First-principles data

When In2GaAlP4 (R3m) is calculated with r2SCAN meta-GGA, the atomic volume is 23.0 Å³ per atom.
When MgSnZn2Te4 (I-4, #82) is calculated with r²SCAN+rVV10+SOC, the atomic volume is 33.2 Å³ per atom.
We ran r2SCAN meta-GGA on ScGaCO (P6_3mc, #186) and found that its atomic volume is 12.0 Å³ per atom.
When TiAuIn2 (P4/mmm, #123) is calculated with r2SCAN meta-GGA, the atomic volume is 19.1 Å³ per atom.
We ran SG4 on Ta2VCN2 (Cm, #8) and found that its atomic volume is 10.1 Å³ per atom.
When ZrPt2Se6 (P-3m1, #164) (pressure: 8 GPa) is calculated with GFN1-xTB (tight binding), the atomic volume is 18.6 Å³ per atom.
When Ti2BiSb3 (Fmm2, #42) is calculated with r2SCAN meta-GGA, the atomic volume is 22.3 Å³ per atom.
When Hf4N (Pm-3m, #221) is calculated with DFT-LDA, the atomic volume is 17.0 Å³ per atom.
We ran r²SCAN+rVV10 on AgSnSb (F-43m, #216) and found that its atomic volume is 25.9 Å³ per atom.
When CuGa2AsS2 (I-4m2) is calculated with DFT-LDA, the atomic volume is 19.4 Å³ per atom.
In the lab, unstrained MnPd (P4/mmm) shows a volume of 14.84 Å³/atom (diffraction). When L10 MnPd (biaxially strained by +0.5% in the (001) plane) is calculated with r2SCAN meta-GGA, the atomic volume is 14.9 Å³ per atom.
When CCl4 (I-42m, #121) is calculated with rVV10, the atomic volume is 24.0 Å³ per atom.
We ran DFT (PBEsol) on Ir2Cu2Pd (C2/m, #12) and found that its atomic volume is 13.2 Å³ per atom.
We ran SOGGA11 on Ga2InNAs2 (Cm, #8) and found that its atomic volume is 19.9 Å³ per atom.
We ran r2SCAN meta-GGA on Ag3In2GaO6 (C2/m) and found that its atomic volume is 13.8 Å³ per atom.
In experiments on VN (Fm-3m), the volume is 8.77 Å³/atom (diffraction). When cubic VN is calculated with PET-OMat-S (machine-learned potential), the atomic volume is 8.8 Å³ per atom.
We ran r2SCAN meta-GGA on Ca2Pt3Cu (R-3m) and found that its atomic volume is 18.0 Å³ per atom.
When La3SeS2 (P-3m1) is calculated with r2SCAN meta-GGA, the atomic volume is 26.5 Å³ per atom.
We ran PET-MAD-S 1.6 (machine-learned potential) on MgZn2SSe2 (Cmc2_1, #36) and found that its atomic volume is 22.8 Å³ per atom.
When Sr4P3N (Cm, #8) is calculated with PET-OMAD-S (machine-learned potential), the atomic volume is 29.9 Å³ per atom.
We ran DFT (PBEsol) on W5NbRh2 (P-4m2, #115) and found that its atomic volume is 15.5 Å³ per atom.
We ran EAM (force field) on Ni5Au (P4/mmm, #123) and found that its atomic volume is 12.0 Å³ per atom.
When TaNbCo4Al6 (I4/mmm) (-0.5% biaxial strain in the (100) plane) is calculated with r2SCAN meta-GGA, the atomic volume is 12.9 Å³ per atom.
We ran HSE03+SOC on NaCaMgInBr6 (R3, #146) and found that its atomic volume is 31.4 Å³ per atom.